formula & symmetry & case & theory & remark & result & experiment \\
\hline
cubic Cs2ReCl6 & Fm-3m & S-for-Cl substitution, sublattice concentration 1/24 & PBEsol & - & energy of substitution 1.54 eV & - \\
cubic ordered In0.5Ga0.5 & Pm-3m & neutral In-on-Ga antisite, 32 atoms per supercell & PBEsol & - & average outward breathing displacement of the defect's nearest neighbours 0.095 Å; maximum host-atom displacement 0.095 Å & - \\
rhombohedral CuNiSeTe(11-20) surface & R3m & 7.3 Å thin film & BLYP & doubtful: it includes the strain energy of another functional's geometry & surface formation energy -0.11 J/m2 & - \\
rhombohedral SnBiSbTe4 & R3m & 2D form, N = 2 layers & HSE06 & doubtful & EA 4.27 eV & - \\
chalcopyrite CuInTe2(110) surface & - & 6.7 Å thin film & PBEsol & doubtful: it includes the strain energy of another functional's geometry & surface formation energy 0.35 J/m2 & - \\
Cs2SnI6 double perovskite(111) surface & - & 13.9 Å thin film & HSE06@PBE & - & VBM depth below vacuum 6.36 eV & Cs2SnI6 (Fm-3m): ionisation energy 5.94 eV (powder, 300 K, UPS) \\
SnGe & C2/m & Si substituting for Ge, under +4.5% of biaxial strain in the (010) plane, 5.56% Si & PBE & doubtful: it relaxed to a cell whose proportions differ from the given one's by over 8% & DOS near E_F (about ±0.4 eV) 0.466 states/eV per atom & - \\
litharge (PbO) & - & 2D form, N = 3 layers & PBEsol & - & EA 2.58 eV & - \\
orthorhombic ordered NiGe0.5Si0.5(100) surface & Pmn21 & 10.2 Å thin film & MACE-MPA-0 (machine-learned potential) & - & surface formation energy 1.58 J/m2 & - \\
SiGe & I-4m2 & neutral Si-on-Ge antisite (next to 2 Ge and 2 Si), under -0.8% of biaxial strain in the (001) plane, 30-atom cell & PBE & doubtful: the k-points may have missed a band edge, or a crossing of bands & calculated maximum bandgap in the neighbourhood of the Fermi energy 0.529 eV; calculated energy of the lowest unoccupied state relative to the highest occupied state 0.529 eV & Si0.5Ge0.5 (alloy, amorphous): optical gap 1.43 eV (film, hydrogenated a-Si,Ge:H, about 50 at.% Ge, magnetron sputtered, Tauc plot) \\
CsCl-type AuZn & - & - & PBE & - & volume 16.2 Å^3/atom & volume 15.48 Å³/atom (diffraction) \\
monoclinic ordered Zr0.5Ti0.5Se2 & P2/m & 2D form, N = 2 layers & r²SCAN+D3(BJ) & doubtful & DOS near E_F (about ±0.2 eV) 0.106 states/eV per atom & - \\
trigonal Nb2CN & P3m1 & - & PBEsol & - & volume 13.3 Å^3/atom & - \\
orthorhombic ScB3N4 & Imm2 & - & PBE+D3(BJ) & - & unit cell dimension a 2.638 Å; b-axis lattice constant 25.79 Å; lattice parameter c 4.380 Å & - \\
InBeN & Cmce & (001) surface, 7.5 Å film & PBEsol & doubtful: the gap is so narrow that the bands may be crossed or inverted & calculated min. direct gap 0.424 eV & - \\
trigonal ordered GaAs0.5Sb0.5 & P3m1 & - & PET-MAD-S 1.6 (machine-learned potential) & - & volume 25.9 Å^3/atom & - \\